Relaxed structures from a DFT study of Mo on Zn's site in ZnS (F-43m)

They can include metastable forms and reference structures, such as a clean host or a free molecule. Learned potentials proposed many of the starting structures, and made any amorphous part.

A periodic cell (MoS27Zn26, charge +1, net moment 3 μB), relaxed in HSE06 with forces of up to 0.13 eV/Å left:
54
Lattice="-8.0852 0 8.0852 0 8.0852 8.0852 -8.0852 8.0852 0" pbc="T T T"
Zn -5.376 5.394 0.028
Zn -2.721 0.049 2.722
Zn -5.394 2.704 2.69
Zn -2.68 5.347 2.684
Zn -8.057 5.394 2.711
Zn -8.085 10.798 2.74
Zn -5.308 8.006 2.778
S -4.04 4.025 4.045
S -6.732 6.716 4.072
S -9.421 9.426 4.059
Zn -2.777 8.01 5.308
Zn -5.364 0.05 5.363
Zn -5.399 5.347 5.405
Zn -10.774 5.41 5.396
Zn -0.025 5.394 5.375
Zn -8.079 8.083 5.409
Zn -10.773 10.79 5.398
Zn -5.401 10.781 5.401
S -9.425 6.729 6.745
S -4.064 6.718 6.737
S -12.113 9.426 6.75
S -6.741 9.435 6.744
S -9.425 12.136 6.745
S -6.752 3.997 6.754
Mo -8.088 0.125 8.082
Zn -8.085 5.386 8.085
Zn -2.708 5.393 8.06
Zn -10.762 8.083 8.092
Zn -5.407 8.085 8.08
Zn -13.434 10.796 8.086
Zn -8.084 10.786 8.086
Zn -2.741 10.802 8.083
S -9.416 3.996 9.418
S -12.1 6.716 9.438
S -6.743 6.729 9.426
S -9.427 9.435 9.43
S -4.054 9.428 9.423
S -12.117 12.143 9.441
S -6.741 12.136 9.43
S -9.409 14.869 9.414
S -14.721 9.393 9.536
Zn -5.397 5.41 10.773
Zn -8.09 8.084 10.761
Zn -10.77 10.782 10.769
S -9.434 6.719 12.104
S -6.747 9.428 12.114
S -12.128 9.46 12.127
S -14.813 12.143 12.14
S -9.443 12.146 12.114
S -12.128 14.832 12.128
Zn -8.085 10.804 13.427
S -9.54 9.411 14.712
S -12.141 12.147 14.813
S -14.842 14.869 14.846

A periodic cell (MoS27Zn26, charge -1, net moment 1 μB), relaxed in HSE06:
54
Lattice="-8.0852 0 8.0852 0 8.0852 8.0852 -8.0852 8.0852 0" pbc="T T T"
Zn -5.372 8.078 2.717
S -4.039 4.025 4.045
S -9.431 9.425 4.042
S -6.729 6.719 4.055
Zn -5.399 5.371 5.406
Zn -8.083 8.085 5.383
Zn -2.725 8.055 5.356
Zn -10.774 10.775 5.399
S -6.737 4.005 6.749
S -9.429 6.726 6.742
S -4.046 6.716 6.741
S -12.131 9.423 6.74
S -6.731 9.428 6.739
S -9.428 12.127 6.741
Mo -8.132 0.15 8.043
Zn -8.084 5.372 8.086
Zn -10.789 8.085 8.088
Zn -5.378 8.087 8.087
Zn -13.464 10.764 8.135
Zn -8.082 10.794 8.088
Zn -10.746 13.504 8.117
S -9.421 4.005 9.433
S -12.12 6.72 9.44
S -6.735 6.726 9.434
S -9.432 9.428 9.438
S -4.029 9.421 9.439
S -12.114 12.139 9.435
S -6.733 12.127 9.437
S -9.379 14.849 9.394
S -14.764 9.42 9.495
Zn -10.766 5.372 10.768
Zn -8.083 8.087 10.789
Zn -16.123 10.766 10.795
Zn -10.784 10.788 10.788
Zn -5.393 10.772 10.775
Zn -13.464 13.48 10.791
Zn -8.104 13.507 10.755
Zn -10.742 16.125 10.755
S -9.429 6.715 12.12
S -12.129 9.442 12.127
S -6.731 9.422 12.137
S -14.818 12.139 12.142
S -9.437 12.148 12.111
S -12.125 14.846 12.13
Zn -8.109 10.791 13.447
Zn -13.467 10.789 13.472
Zn -16.139 13.505 13.507
Zn -10.788 13.479 13.468
Zn -13.503 16.126 13.511
S -9.549 9.489 14.701
S -12.145 12.149 14.821
S -14.867 14.853 14.875
Zn -10.805 10.79 16.143
Zn -13.505 13.509 16.149

A periodic cell (MoS27Zn26, charge -2, net moment 4 μB), relaxed in HSE06:
54
Lattice="-8.0852 0 8.0852 0 8.0852 8.0852 -8.0852 8.0852 0" pbc="T T T"
Zn -2.758 2.752 0.008
Zn -5.409 2.744 2.687
Zn -0.023 2.761 2.749
Zn -5.34 8.07 2.758
S -4.037 4.086 4.024
S -6.755 6.748 4.026
S -9.457 9.462 4.049
Zn -2.779 8.069 5.322
Zn -2.7 2.747 5.394
Zn -5.389 5.458 5.375
Zn -8.085 8.113 5.372
Zn -7.69 2.215 5.89
S -6.72 4.222 6.724
S -4.039 6.746 6.742
S -9.444 6.768 6.722
S -12.086 9.401 6.661
S -6.735 9.46 6.727
S -9.436 12.17 6.731
Zn -5.915 2.2 7.665
Mo -7.994 0.412 7.98
Zn -8.085 5.45 8.076
Zn -10.778 8.131 8.076
Zn -5.384 8.111 8.073
Zn -8.091 10.821 8.074
Zn -10.797 13.494 8.168
S -12.168 12.061 9.321
S -9.432 4.064 9.418
S -12.125 6.757 9.419
S -6.731 6.77 9.437
S -9.436 9.469 9.423
S -4.059 9.46 9.447
S -6.742 12.167 9.42
S -9.378 14.885 9.373
S -14.722 9.524 9.725
Zn -2.649 8.083 10.723
Zn -13.409 13.423 10.679
Zn -10.768 5.42 10.75
Zn -8.092 8.13 10.764
Zn -10.774 10.94 10.768
Zn -8.178 13.486 10.787
S -12.053 14.759 12.049
S -9.435 6.757 12.111
S -6.672 9.396 12.074
S -12.116 9.493 12.101
S -14.813 12.198 12.135
S -9.321 12.051 12.17
Zn -10.688 13.417 13.402
Zn -13.393 16.097 13.382
Zn -8.068 5.446 13.491
Zn -13.465 10.823 13.451
S -9.736 9.513 14.707
S -12.146 12.193 14.803
S -14.774 14.843 14.758
Zn -13.506 13.529 16.133

A periodic cell (MoS27Zn26, charge +4), relaxed in HSE06 with forces of up to 0.23 eV/Å left:
54
Lattice="-8.0852 0 8.0852 0 8.0852 8.0852 -8.0852 8.0852 0" pbc="T T T"
Zn -5.284 5.289 0.124
Zn -2.847 2.848 0.156
Zn -5.385 2.705 2.701
Zn -2.703 5.383 2.704
Zn -2.809 0.132 2.811
Zn -0.147 2.837 2.836
Zn -7.96 5.283 2.806
Zn -5.261 7.948 2.824
S -4.04 4.032 4.045
S -6.746 6.745 4.068
S -9.415 9.414 4.068
Zn -7.933 2.841 5.245
Zn -2.84 7.939 5.246
Zn -5.272 0.133 5.273
Zn -0.125 5.285 5.281
Zn -2.697 2.704 5.387
Zn -10.755 5.427 5.416
Zn -5.381 5.382 5.382
Zn -8.079 8.085 5.441
Zn -5.423 10.762 5.42
S -9.43 6.741 6.74
S -4.066 6.747 6.749
S -6.74 9.431 6.741
S -6.753 4.062 6.755
S -12.101 9.413 6.755
S -9.418 12.103 6.752
Zn -5.249 2.836 7.938
Zn -2.802 5.286 7.961
Zn -8.085 5.449 8.084
Zn -10.729 8.086 8.091
Zn -5.442 8.088 8.079
Zn -8.084 10.738 8.086
Mo -8.075 16.12 8.095
S -14.917 9.349 9.33
S -9.415 4.063 9.417
S -12.103 6.745 9.425
S -6.74 6.741 9.43
S -9.43 9.431 9.43
S -4.066 9.414 9.418
S -6.749 12.103 9.422
S -9.392 14.881 9.386
S -12.123 12.132 9.461
Zn -8.09 8.088 10.728
Zn -10.751 10.762 10.748
Zn -5.416 5.426 10.753
S -9.421 6.747 12.105
S -6.753 9.414 12.104
S -12.13 9.473 12.126
S -14.793 12.132 12.131
S -9.464 12.131 12.125
S -12.126 14.8 12.127
S -12.134 12.134 14.792
S -9.318 9.332 14.941
S -14.864 14.88 14.866

A periodic cell (MoS27Zn26, charge -4, net moment 2 μB), relaxed in HSE06 with forces of up to 0.12 eV/Å left:
54
Lattice="-8.0852 0 8.0852 0 8.0852 8.0852 -8.0852 8.0852 0" pbc="T T T"
Zn -1.86 2.066 0.637
Zn -5.341 8.034 2.755
S -4.066 4.096 4.039
S -6.781 6.735 4.032
S -9.47 9.47 4.094
Zn -2.804 7.998 5.263
Zn -2.725 2.747 5.412
Zn -5.432 5.454 5.402
Zn -8.091 8.12 5.386
Zn -7.759 2.176 5.907
S -6.743 4.225 6.736
S -4.057 6.735 6.748
S -9.461 6.779 6.717
S -12.12 9.409 6.674
S -6.723 9.472 6.721
S -9.442 12.175 6.742
Zn -6.062 2.08 7.636
Mo -8.145 0.451 8.002
Zn -8.07 5.488 8.075
Zn -10.802 8.127 8.07
Zn -5.347 8.155 8.09
Zn -8.089 10.816 8.08
Zn -10.815 13.486 8.196
S -12.2 12.067 9.346
S -12.154 6.745 9.392
S -6.701 6.8 9.444
S -9.455 9.469 9.43
S -6.753 12.191 9.401
S -9.404 14.888 9.355
S -9.385 4.237 9.495
S -4.066 9.473 9.479
S -14.738 9.4 9.705
Zn -8.116 2.693 10.745
Zn -2.649 8.081 10.728
Zn -5.419 10.835 10.748
Zn -13.422 13.435 10.727
Zn -10.811 5.451 10.757
Zn -8.09 8.132 10.771
Zn -10.806 10.937 10.789
Zn -8.22 13.496 10.756
S -9.422 6.731 12.098
S -6.685 9.417 12.069
S -12.156 9.486 12.087
S -14.819 12.158 12.134
S -12.069 14.773 12.093
S -9.357 12.084 12.157
Zn -13.456 16.08 13.415
Zn -13.394 10.888 13.501
Zn -10.764 13.365 13.464
Zn -16.116 13.529 13.501
S -9.797 9.483 14.527
S -14.861 14.904 14.825
S -12.059 12.111 14.895
Zn -13.486 13.495 16.014

A periodic cell (MoS27Zn26, charge -3, net moment 3 μB), relaxed in HSE06 with forces of up to 0.12 eV/Å left:
54
Lattice="-8.0852 0 8.0852 0 8.0852 8.0852 -8.0852 8.0852 0" pbc="T T T"
Zn -1.992 2.063 0.641
Zn -5.415 2.744 2.67
Zn -10.734 8.052 2.695
Zn -5.379 8.077 2.715
S -4.065 4.084 4.04
S -6.763 6.752 4.037
S -9.449 9.469 4.088
Zn -2.797 8.016 5.25
Zn -2.726 2.738 5.406
Zn -5.398 5.47 5.394
Zn -8.084 8.117 5.402
Zn -7.856 2.362 5.709
S -6.739 4.228 6.721
S -9.451 6.771 6.739
S -12.134 9.404 6.67
S -6.718 9.46 6.739
S -9.442 12.154 6.739
S -4.026 6.743 6.75
Zn -6.088 2.099 7.527
Mo -8.186 0.508 7.942
Zn -8.082 5.465 8.098
Zn -10.811 8.125 8.077
Zn -5.358 8.121 8.087
Zn -8.086 10.806 8.083
Zn -10.797 13.478 8.191
S -12.163 6.753 9.403
S -6.704 6.769 9.45
S -9.452 9.46 9.428
S -12.171 12.071 9.356
S -6.742 12.172 9.409
S -9.396 14.878 9.382
S -9.39 4.173 9.508
S -4.079 9.416 9.514
S -14.772 9.476 9.66
Zn -13.407 13.421 10.731
Zn -10.819 5.437 10.752
Zn -8.094 8.114 10.757
Zn -16.158 10.841 10.836
Zn -10.791 10.92 10.791
Zn -8.169 13.497 10.769
S -9.427 6.723 12.091
S -6.687 9.4 12.064
S -12.166 9.477 12.077
S -12.056 14.735 12.119
S -9.326 12.078 12.165
S -14.788 12.175 12.187
Zn -13.445 16.08 13.401
Zn -13.374 10.869 13.533
Zn -10.746 13.345 13.507
Zn -16.143 13.527 13.507
S -9.804 9.556 14.499
S -14.84 14.881 14.814
S -12.047 12.094 14.933
Zn -13.475 13.483 16.041

A periodic cell (MoS27Zn26), relaxed in HSE06:
54
Lattice="-8.0852 0 8.0852 0 8.0852 8.0852 -8.0852 8.0852 0" pbc="T T T"
Mo -8.08 8.081 0.002
Zn -8.087 5.386 2.704
S -4.042 4.036 4.044
S -6.735 6.734 4.044
S -9.433 9.429 4.04
Zn -8.088 2.709 5.383
Zn -2.693 2.698 5.392
Zn -10.78 5.4 5.39
Zn -5.388 5.394 5.391
Zn -8.087 8.091 5.387
Zn -5.394 10.787 5.393
S -6.736 4.04 6.737
S -9.432 6.735 6.738
S -4.04 6.737 6.738
S -12.13 9.429 6.737
S -6.736 9.429 6.738
S -9.43 12.128 6.74
Zn -10.788 2.708 8.082
Zn -5.382 2.708 8.088
Zn -13.466 5.386 8.084
Zn -8.086 5.392 8.085
Zn -2.704 5.386 8.087
Zn -10.783 8.091 8.084
Zn -5.388 8.091 8.087
Zn -8.085 10.786 8.086
S -9.433 4.04 9.435
S -12.127 6.735 9.436
S -6.737 6.734 9.434
S -14.809 9.44 9.447
S -9.432 9.429 9.435
S -4.036 9.428 9.433
S -12.129 12.126 9.436
S -6.737 12.127 9.434
S -9.431 14.81 9.431
Zn -8.083 2.707 10.788
Zn -10.781 5.393 10.781
Zn -5.39 5.401 10.78
Zn -13.461 8.088 10.795
Zn -8.083 8.091 10.783
Zn -10.777 10.788 10.777
Zn -5.391 10.781 10.778
Zn -10.781 16.164 10.781
S -9.434 6.736 12.129
S -6.736 9.431 12.133
S -12.128 9.452 12.127
S -14.817 12.126 12.126
S -9.437 12.127 12.13
S -12.127 14.831 12.13
Zn -8.083 5.385 13.465
Zn -10.796 8.09 13.459
Zn -13.474 16.165 13.475
S -9.445 9.438 14.811
S -12.126 12.127 14.819
S -14.822 14.808 14.823

A periodic cell (MoS27Zn26, net moment 2 μB), relaxed in HSE06:
54
Lattice="-8.0852 0 8.0852 0 8.0852 8.0852 -8.0852 8.0852 0" pbc="T T T"
Zn -8.082 5.413 2.675
Zn -2.682 5.35 2.681
Zn -8.069 10.787 2.731
Zn -5.328 8.022 2.76
S -4.04 4.023 4.045
S -9.426 9.422 4.048
S -6.733 6.708 4.067
Zn -2.76 8.021 5.323
Zn -5.4 5.35 5.408
Zn -10.781 5.405 5.389
Zn 0 5.41 5.411
Zn -8.079 8.085 5.395
Zn -10.777 10.774 5.396
Zn -5.394 10.787 5.393
S -9.427 6.73 6.744
S -4.056 6.71 6.74
S -12.125 9.421 6.744
S -6.735 9.431 6.74
S -9.428 12.123 6.74
S -6.748 3.994 6.754
Mo -8.093 0.215 8.077
Zn -8.085 5.38 8.085
Zn -10.778 8.084 8.091
Zn -5.39 8.085 8.082
Zn -13.44 10.785 8.109
Zn -8.083 10.786 8.088
Zn -2.737 10.793 8.064
Zn -10.752 13.496 8.089
Zn -5.417 13.499 8.084
S -9.419 3.995 9.419
S -12.11 6.71 9.435
S -6.741 6.73 9.428
S -9.431 9.431 9.434
S -4.041 9.422 9.431
S -12.108 12.149 9.438
S -6.736 12.124 9.436
S -9.39 14.869 9.397
S -14.702 9.43 9.558
Zn -5.389 5.403 10.781
Zn -8.088 8.085 10.777
Zn -10.776 10.786 10.778
Zn -5.39 10.774 10.779
Zn -10.767 16.157 10.773
S -9.433 6.709 12.108
S -6.74 9.422 12.127
S -12.129 9.451 12.126
S -14.818 12.148 12.144
S -9.439 12.153 12.109
S -12.127 14.834 12.128
Zn -8.099 10.795 13.432
Zn -13.485 16.156 13.485
S -9.566 9.452 14.684
S -12.149 12.154 14.816
S -14.863 14.869 14.86

A periodic cell (MoS27Zn26, net moment 4 μB), relaxed in HSE06:
54
Lattice="-8.0852 0 8.0852 0 8.0852 8.0852 -8.0852 8.0852 0" pbc="T T T"
Zn -5.38 5.368 0.023
Zn -8.051 5.371 2.71
Zn -2.707 5.394 2.7
Zn -10.767 8.082 2.687
Zn -5.381 8.092 2.71
S -4.044 4.028 4.046
S -6.729 6.736 4.049
S -9.431 9.427 4.041
Zn -8.082 2.741 5.363
Zn -10.779 5.4 5.391
Zn -5.382 5.393 5.391
Zn -0.033 5.36 5.367
Zn -8.081 8.088 5.39
Zn -10.798 10.757 5.393
S -6.735 4.051 6.74
S -9.43 6.739 6.739
S -4.035 6.739 6.735
S -6.731 9.429 6.735
S -9.442 12.096 6.734
S -12.149 9.416 6.751
Mo -8.062 0.021 8.067
Zn -10.799 2.735 8.086
Zn -5.374 2.733 8.093
Zn -8.087 5.397 8.088
Zn -2.697 5.378 8.062
Zn -10.783 8.083 8.09
Zn -5.385 8.089 8.081
Zn -8.084 10.771 8.085
S -9.44 4.053 9.439
S -12.136 6.737 9.439
S -6.734 6.739 9.43
S -9.435 9.426 9.435
S -4.029 9.425 9.43
S -12.113 12.142 9.438
S -6.73 12.096 9.442
S -9.423 14.757 9.444
S -14.759 9.527 9.526
Zn -8.098 2.74 10.81
Zn -5.39 5.4 10.777
Zn -8.089 8.084 10.779
Zn -10.78 10.784 10.78
Zn -5.385 10.758 10.791
S -9.441 6.736 12.127
S -12.124 9.444 12.125
S -6.746 9.418 12.141
S -14.81 12.138 12.134
S -9.44 12.143 12.115
S -12.122 14.828 12.123
Zn -10.789 8.094 13.461
Zn -13.47 10.785 13.471
Zn -13.487 16.15 13.482
S -9.507 9.529 14.743
S -12.134 12.139 14.814
S -14.814 14.719 14.794

A periodic cell (MoS27Zn26, charge -1, net moment 3 μB), relaxed in HSE06 with forces of up to 0.15 eV/Å left:
54
Lattice="-8.0852 0 8.0852 0 8.0852 8.0852 -8.0852 8.0852 0" pbc="T T T"
Zn -2.707 2.707 0.009
Zn -0.017 2.711 2.708
S -4.043 4.027 4.044
S -6.731 6.721 4.032
S -9.433 9.408 4.037
Zn -5.388 5.392 5.392
Zn -8.079 8.08 5.379
Zn -10.793 10.74 5.382
Zn -8.075 13.477 5.428
S -6.733 4.038 6.739
S -9.439 6.733 6.736
S -4.027 6.721 6.736
S -12.147 9.404 6.732
S -6.727 9.425 6.729
S -9.443 12.086 6.725
Mo -8.087 0.233 8.111
Zn -8.084 5.394 8.084
Zn -10.8 8.082 8.09
Zn -5.375 8.081 8.078
Zn -13.46 10.787 8.088
Zn -8.084 10.775 8.085
Zn -10.732 13.479 8.092
Zn -5.436 13.478 8.068
S -9.434 4.053 9.433
S -12.141 6.714 9.429
S -6.731 6.733 9.438
S -9.442 9.425 9.44
S -4.032 9.408 9.436
S -12.111 12.147 9.422
S -6.725 12.09 9.444
S -9.378 14.808 9.384
S -14.713 9.546 9.567
Zn -8.09 13.479 10.741
Zn -10.724 16.114 10.726
Zn -10.784 5.393 10.777
Zn -13.459 8.081 10.788
Zn -8.091 8.082 10.793
Zn -5.381 10.743 10.788
Zn -10.792 10.793 10.79
Zn -13.465 13.473 10.792
S -9.431 6.715 12.135
S -12.127 9.433 12.136
S -6.732 9.405 12.141
S -14.835 12.143 12.138
S -9.426 12.144 12.115
S -12.117 14.847 12.117
Zn -10.779 8.082 13.465
Zn -13.468 10.802 13.467
Zn -8.083 10.789 13.459
Zn -10.794 13.474 13.465
Zn -13.527 16.091 13.52
S -9.547 9.543 14.718
S -12.136 12.143 14.834
S -14.872 14.798 14.865

A periodic cell (MoS27Zn26, charge -1, net moment 5 μB), relaxed in HSE06:
54
Lattice="-8.0852 0 8.0852 0 8.0852 8.0852 -8.0852 8.0852 0" pbc="T T T"
Zn -5.363 8.069 2.722
Zn -8.082 10.78 2.701
S -4.042 4.031 4.043
S -6.734 6.721 4.048
S -9.434 9.422 4.045
Zn -5.395 5.382 5.397
Zn -8.082 8.084 5.384
Zn -2.718 8.072 5.365
Zn -10.778 10.77 5.392
S -6.738 4.032 6.74
S -9.434 6.731 6.737
S -4.044 6.721 6.736
S -12.127 9.422 6.735
S -6.733 9.427 6.734
S -9.434 12.116 6.736
Mo -8.086 0.194 8.096
Zn -8.085 5.387 8.084
Zn -10.787 8.084 8.087
Zn -5.383 8.084 8.082
Zn -13.469 10.779 8.09
Zn -8.085 10.782 8.084
Zn -2.699 10.779 8.08
Zn -10.766 13.482 8.098
S -9.429 4.033 9.431
S -12.123 6.721 9.435
S -6.736 6.731 9.434
S -9.436 9.428 9.436
S -4.042 9.422 9.435
S -12.119 12.134 9.429
S -6.735 12.116 9.435
S -9.47 14.768 9.474
S -14.676 9.534 9.581
Zn -10.774 5.382 10.773
Zn -8.088 8.085 10.786
Zn -10.788 10.795 10.788
Zn -5.392 10.77 10.776
Zn -13.468 13.469 10.787
Zn -8.096 13.481 10.768
Zn -10.765 16.15 10.766
S -9.434 6.721 12.124
S -12.126 9.44 12.13
S -6.734 9.422 12.126
S -14.826 12.135 12.136
S -9.429 12.133 12.121
S -12.128 14.823 12.128
Zn -13.468 10.796 13.468
Zn -8.089 10.779 13.469
Zn -16.158 13.483 13.488
Zn -10.788 13.468 13.466
Zn -13.491 16.149 13.489
S -9.572 9.531 14.682
S -12.134 12.134 14.827
S -14.786 14.772 14.787
Zn -13.49 13.483 16.157

A periodic cell (MoS27Zn26, charge +1, net moment 1 μB), relaxed in HSE06:
54
Lattice="-8.0852 0 8.0852 0 8.0852 8.0852 -8.0852 8.0852 0" pbc="T T T"
Zn -2.714 2.727 0.035
Zn -5.347 5.36 0.028
Zn -2.728 0.04 2.73
Zn -5.388 2.699 2.697
Zn -0.034 2.732 2.722
Zn -8.06 5.362 2.734
Zn -2.699 5.397 2.702
Zn -5.363 8.068 2.723
S -4.042 4.038 4.043
S -6.738 6.742 4.044
S -9.428 9.427 4.047
Zn -5.356 0.04 5.355
Zn -8.051 2.731 5.365
Zn -2.696 2.7 5.389
Zn -10.771 5.4 5.4
Zn -5.385 5.397 5.384
Zn -0.024 5.365 5.353
Zn -8.085 8.091 5.4
Zn -2.723 8.067 5.361
Zn -5.399 10.777 5.401
S -6.736 4.055 6.734
S -9.432 6.737 6.739
S -4.045 6.743 6.736
S -12.124 9.427 6.741
S -6.739 9.43 6.741
S -9.432 12.124 6.738
Zn -5.37 2.73 8.051
Zn -8.086 5.406 8.085
Zn -2.735 5.364 8.059
Zn -10.773 8.091 8.085
Zn -5.399 8.091 8.084
Zn -8.086 10.781 8.085
Mo -8.08 16.131 8.088
S -9.433 4.055 9.437
S -12.124 6.742 9.436
S -6.738 6.737 9.432
S -14.839 9.447 9.414
S -9.43 9.43 9.43
S -4.045 9.427 9.431
S -12.133 12.119 9.438
S -6.736 12.122 9.435
S -9.446 14.803 9.44
Zn -5.401 5.401 10.769
Zn -8.086 8.091 10.77
Zn -10.772 10.778 10.768
S -9.43 6.743 12.128
S -12.127 9.447 12.128
S -6.741 9.427 12.126
S -14.814 12.12 12.127
S -9.441 12.118 12.131
S -12.127 14.813 12.128
S -9.413 9.44 14.845
S -12.12 12.116 14.818
S -14.805 14.802 14.819

A periodic cell (MoS27Zn26, charge +4), relaxed in DD-RSH-CAM with forces of up to 0.17 eV/Å left:
54
Lattice="-8.0852 0 8.0852 0 8.0852 8.0852 -8.0852 8.0852 0" pbc="T T T"
Zn -2.844 2.845 0.15
Zn -5.283 5.287 0.122
Zn -5.388 2.702 2.699
Zn -2.7 5.383 2.702
Zn -2.808 0.13 2.81
Zn -0.142 2.834 2.834
Zn -7.962 5.282 2.807
Zn -5.262 7.953 2.823
S -4.04 4.033 4.045
S -6.748 6.749 4.064
S -9.411 9.412 4.066
Zn -7.939 2.839 5.247
Zn -2.837 7.945 5.249
Zn -5.272 0.13 5.273
Zn -0.122 5.284 5.281
Zn -2.695 2.7 5.389
Zn -10.754 5.425 5.416
Zn -5.383 5.382 5.384
Zn -8.078 8.085 5.443
Zn -5.422 10.761 5.419
S -9.43 6.741 6.74
S -6.739 9.432 6.74
S -6.756 4.059 6.758
S -4.063 6.75 6.751
S -12.104 9.411 6.758
S -9.415 12.107 6.755
Zn -5.251 2.833 7.944
Zn -2.802 5.285 7.963
Zn -8.085 5.45 8.084
Zn -10.728 8.085 8.092
Zn -5.444 8.087 8.079
Zn -8.084 10.735 8.086
Mo -8.077 16.125 8.093
S -14.925 9.341 9.324
S -9.412 4.06 9.414
S -12.106 6.749 9.423
S -6.739 6.741 9.431
S -9.431 9.432 9.431
S -4.065 9.412 9.415
S -6.752 12.107 9.419
S -9.378 14.89 9.376
S -12.122 12.133 9.466
Zn -8.09 8.087 10.726
Zn -10.752 10.76 10.749
Zn -5.416 5.424 10.753
S -9.419 6.751 12.108
S -6.757 9.412 12.107
S -12.13 9.476 12.126
S -14.789 12.133 12.132
S -9.469 12.131 12.125
S -12.126 14.795 12.127
S -12.134 12.134 14.787
S -9.313 9.327 14.946
S -14.876 14.89 14.878

A periodic cell (MoS27Zn26, charge +3, net moment 1 μB), relaxed in DD-RSH-CAM with forces of up to 0.15 eV/Å left:
54
Lattice="-8.0852 0 8.0852 0 8.0852 8.0852 -8.0852 8.0852 0" pbc="T T T"
Zn -2.767 2.777 0.108
Zn -5.304 5.309 0.095
Zn -5.39 2.706 2.703
Zn -2.699 5.39 2.705
Zn -2.774 0.097 2.782
Zn -0.103 2.8 2.8
Zn -8 5.317 2.776
Zn -5.307 7.996 2.783
S -4.041 4.039 4.044
S -6.75 6.748 4.057
S -9.413 9.42 4.062
Zn -5.312 0.097 5.305
Zn -7.978 2.805 5.28
Zn -0.086 5.315 5.307
Zn -2.781 7.992 5.298
Zn -2.693 2.705 5.383
Zn -10.765 5.416 5.417
Zn -5.385 5.39 5.38
Zn -8.08 8.088 5.433
Zn -5.404 10.764 5.421
S -6.755 4.063 6.742
S -9.432 6.741 6.74
S -4.061 6.748 6.742
S -12.11 9.422 6.742
S -6.737 9.432 6.743
S -9.416 12.113 6.744
Zn -5.319 2.776 7.98
Zn -2.779 5.311 7.99
Zn -8.086 5.437 8.085
Zn -10.748 8.089 8.085
Zn -5.423 8.091 8.085
Zn -8.084 10.751 8.085
Mo -8.078 16.124 8.092
S -14.87 9.37 9.339
S -9.413 4.063 9.429
S -12.109 6.748 9.431
S -6.737 6.741 9.43
S -9.433 9.432 9.427
S -4.059 9.422 9.43
S -12.137 12.121 9.444
S -6.751 12.114 9.428
S -9.442 14.866 9.368
Zn -8.09 8.09 10.736
Zn -10.767 10.764 10.748
Zn -5.406 5.416 10.754
S -9.418 6.749 12.114
S -6.756 9.42 12.109
S -12.127 9.462 12.128
S -14.788 12.129 12.134
S -9.468 12.13 12.121
S -12.128 14.802 12.129
S -12.116 12.119 14.812
S -9.376 9.357 14.931
S -14.817 14.863 14.889

A periodic cell (MoS27Zn26, charge +2, net moment 2 μB), relaxed in DD-RSH-CAM with forces of up to 0.17 eV/Å left:
54
Lattice="-8.0852 0 8.0852 0 8.0852 8.0852 -8.0852 8.0852 0" pbc="T T T"
Zn -2.742 2.749 0.067
Zn -5.326 5.335 0.059
Zn -5.388 2.708 2.698
Zn -0.065 2.752 2.743
Zn -2.7 5.394 2.701
Zn -5.337 8.034 2.748
Zn -2.755 0.073 2.754
Zn -8.027 5.335 2.759
S -4.042 4.043 4.043
S -6.743 6.746 4.052
S -9.425 9.429 4.055
Zn -5.33 0.073 5.33
Zn -8.02 2.749 5.344
Zn -0.059 5.337 5.327
Zn -2.745 8.033 5.341
Zn -2.697 2.707 5.387
Zn -10.763 5.409 5.407
Zn -5.386 5.394 5.383
Zn -8.085 8.092 5.413
Zn -5.404 10.769 5.405
S -6.743 4.059 6.743
S -9.431 6.742 6.739
S -4.054 6.746 6.742
S -12.114 9.429 6.744
S -6.74 9.433 6.74
S -9.425 12.122 6.744
Zn -5.342 2.752 8.018
Zn -2.758 5.337 8.024
Zn -8.085 5.422 8.085
Zn -10.757 8.092 8.086
Zn -5.415 8.092 8.084
Zn -8.085 10.765 8.085
Mo -8.079 16.122 8.092
S -9.427 4.059 9.428
S -12.117 6.746 9.429
S -6.739 6.741 9.432
S -14.853 9.41 9.399
S -9.43 9.433 9.43
S -4.056 9.429 9.427
S -12.132 12.121 9.449
S -6.744 12.122 9.427
S -9.436 14.826 9.433
Zn -5.407 5.409 10.763
Zn -8.086 8.092 10.756
Zn -10.766 10.768 10.766
S -9.427 6.746 12.118
S -6.744 9.429 12.115
S -12.125 9.451 12.13
S -14.805 12.121 12.123
S -9.449 12.119 12.135
S -12.127 14.806 12.129
S -12.12 12.119 14.808
S -14.819 14.827 14.822
S -9.393 9.401 14.865

A periodic cell (MoS27Zn26, charge +1, net moment 3 μB), relaxed in DD-RSH-CAM with forces of up to 0.24 eV/Å left:
54
Lattice="-8.0852 0 8.0852 0 8.0852 8.0852 -8.0852 8.0852 0" pbc="T T T"
Zn -5.381 5.398 0.027
Zn -2.718 0.045 2.72
Zn -2.677 5.343 2.682
Zn -8.058 5.397 2.706
Zn -8.079 10.795 2.739
Zn -5.305 8 2.782
S -4.04 4.026 4.045
S -6.734 6.715 4.075
S -9.42 9.427 4.056
Zn -2.781 8.004 5.304
Zn -5.367 0.046 5.366
Zn -5.402 5.343 5.409
Zn -10.774 5.409 5.396
Zn -0.023 5.397 5.381
Zn -8.08 8.084 5.41
Zn -10.772 10.788 5.399
Zn -5.402 10.782 5.402
S -9.425 6.729 6.745
S -4.067 6.717 6.739
S -6.741 9.436 6.744
S -9.424 12.138 6.745
S -6.755 3.991 6.757
S -12.115 9.427 6.75
Mo -8.09 0.14 8.081
Zn -8.085 5.384 8.085
Zn -2.703 5.396 8.062
Zn -10.762 8.083 8.091
Zn -5.407 8.085 8.081
Zn -13.434 10.793 8.092
Zn -8.084 10.785 8.086
Zn -2.741 10.8 8.077
S -9.413 3.99 9.415
S -12.097 6.715 9.436
S -6.743 6.73 9.426
S -9.427 9.436 9.429
S -4.052 9.428 9.422
S -12.115 12.147 9.441
S -6.742 12.136 9.429
S -9.396 14.882 9.402
S -14.72 9.383 9.538
Zn -5.397 5.409 10.773
Zn -8.089 8.084 10.761
Zn -10.769 10.782 10.768
Zn -5.394 10.788 10.774
S -9.432 6.718 12.102
S -6.748 9.429 12.116
S -12.129 9.463 12.126
S -14.813 12.147 12.142
S -9.443 12.15 12.111
S -12.128 14.831 12.128
Zn -8.091 10.802 13.427
S -9.543 9.403 14.709
S -12.144 12.151 14.813
S -14.854 14.882 14.859
